Calculated properties

Q: What does PBE0@PBE give for the (0001) face of β-trisilicon tetranitride [P6₃/m] (slab thickness = 5.9 Å)?
A: The computed band-gap energy is 4.38 eV.
As measured, bulk Si3N4 (amorphous) has a band gap of 5.0 eV (approximate value).

Q: What does DFT-r2SCAN give for CsRbF₂ [P4/mmm]?
A: The mixing energy relative to RbF and CsF in the Fm3̄m structure is 17.86 meV per atom.

Task: estimate the DFT-r2SCAN result for the (100) surface of ZrSe2 [P21/c] (19.2 Å film).
Answer: computed minimum direct energy gap 0.529 eV
In experiments on bulk ZrSe2 (P-3m1), the smallest direct gap is 1.61 eV.

Task: estimate the PET-MAD-S 1.6 (machine-learned potential) result for NbC (niobium(IV) carbide) [Immm].
Answer: volume per atom 11.4 Å³ per atom
Experiment gives NbC (Fm-3m) a volume of 11.16 Å³/atom (diffraction).

Q: What does PBE+D3(BJ) give for SeS₅ [C2]?
A: The volume per atom is 23.8 Å³ per atom.

Task: estimate the PET-OMAD-S (machine-learned potential) result for indium replacing germanium in GeSb₂Se₂Te₂ [R3m] (1 out of 4) (remark: doubtful: it includes the strain energy of another functional's geometry).
Answer: substitutional energy -0.48 eV

Q: What does PET-OMat-S (machine-learned potential) give for AlGa3Sb4 [P-43m]?
A: The G_VRH is 30.07 GPa, the Young's modulus (Voigt–Reuss–Hill average) is 74.42 GPa, the mixing energy relative to GaSb and AlSb in the F4̄3m structure is 1.219 meV per atom, the isotropic Poisson ratio (VRH) is 0.237, the estimated Vickers hardness (empirical correlation) is 4.541 GPa and the longitudinal acoustic velocity (polycrystalline average) is 4.183 km s⁻¹.

Q: What does PBE0@PBE give for the (100) face of monoclinic gallia (slab thickness = 17.9 Å)?
A: The computed band-gap energy is 4.73 eV.
When bulk Ga2O3 (β, C2/m) is measured, the optical gap is 4.7 eV (single crystal, (100) face, UV transmission).

Task: estimate the DFT-PBEsol result for a neutral vacant zinc site in Be₃ZnO₃Se [Pm] (32-atom supercell, elemental reference states).
Answer: defect formation enthalpy ΔHf 0.99 eV

Task: estimate the WC result for zinc-blende gallium(III) arsenide [F4̄3m] (remark: doubtful: the gap is so narrow that the bands may be crossed or inverted).
Answer: computed band-gap energy 0.03 eV
In the lab, it shows a band gap of 1.42 eV (sphalerite, 298 K).

Q: What does SevenNet-l3i5 (machine-learned potential) give for a neutral vacant nitrogen site (site 5 of 6) in Hf₂TiNb₃N₆ [P3m1] (48-atom supercell, elemental reference states)?
A: The defect formation enthalpy ΔHf is 2.92 eV.

Task: estimate the r2SCAN+D3(BJ) result for the (110) surface of TiMoN [I41md] (7.4 Å film).
Answer: D(E) averaged from about 0.2 eV below to about 0.2 eV above EF 0.773 states/eV per atom

Q: What does optB86b-vdW give for a neutral Cs interstitial in Cs2GeCl6 [Fm-3m] (36-atom cell, from the pure elements) (remark: doubtful: it includes the strain energy of another functional's geometry)?
A: The defect formation enthalpy ΔHf is -0.11 eV.

Q: What does PET-OMat-S+D3(BJ) (machine-learned potential) give for Sb₄SeS₃I₄ [Pm]?
A: The bulk modulus B0 is 21 GPa.

Task: estimate the MACE-MPA-0+D3(BJ) (machine-learned potential) result for a neutral O vacancy (next to 2 Cd and 4 Mg) in Mg6CdZnO8 [P4/mmm] (32-atom cell, from the pure elements).
Answer: defect formation enthalpy ΔHf 4.53 eV

Task: estimate the DFT-PBE result for Na2Au2TeSe [Amm2].
Answer: lattice parameter a 8.533 Å, unit-cell parameter b 4.667 Å, unit-cell parameter c 7.929 Å, mass density 6.800 g/cm3, average distance from each atom to its closest neighbor 2.800 Å and min. internuclear distance 2.562 Å